* chalcopyrite lithium gallium telluride, at a pressure of 2 GPa: PBEsol (remark: without LO-TO splitting) highest optical phonon frequency at Γ 366 cm^-1; vs experimental value: LiGaTe2 (I-42d) at ambient pressure: highest zone-centre phonon = 340 cm⁻¹ (Raman and infrared spectra)